First-principles data

Q: What does DFT-r2SCAN give for FeHfNiSi2 (space group I-4m2) (uniaxially strained by -2.4% along [001])?
A: The calculated band gap is 0.00 eV.

Task: estimate the HSEsol result for MnO (space group Cmc2_1) (remark: doubtful: it relaxed to a cell whose proportions differ from the given one's by over 8%).
Answer: calculated band gap 1.85 eV
Experiment gives MnO (manganosite, Fm-3m) a band gap of 3.6 eV.

Q: What does HSE12s+SOC give for Hf3Si2 (space group P4/mbm) (under biaxial strain of -1% in the (001) plane)?
A: The calculated band gap is 0.00 eV.

Q: What does B1WC give for GaInN2 (space group P3m1)?
A: The calculated band gap is 1.47 eV.
Experimentally, In0.5Ga0.5N (alloy, wurtzite, P63mc) has a band gap of 1.75 eV (film, 295 K, optical absorption).

Task: estimate the DFT-r2SCAN result for Cd3S2Te2Zn (space group P3m1) (external pressure of 3 GPa).
Answer: calculated band gap 0.59 eV

Task: estimate the DFT (LDA) result for MgHf2In3 (space group P2/m).
Answer: calculated band gap 0.00 eV

Task: estimate the HISS result for GaAl3N3P (space group Cm) (+3% biaxial strain in the (010) plane, other dimensions held) (remark: doubtful).
Answer: calculated band gap 0.61 eV

Task: estimate the mTASK result for GaAlBiSb (space group Cc).
Answer: calculated band gap 0.78 eV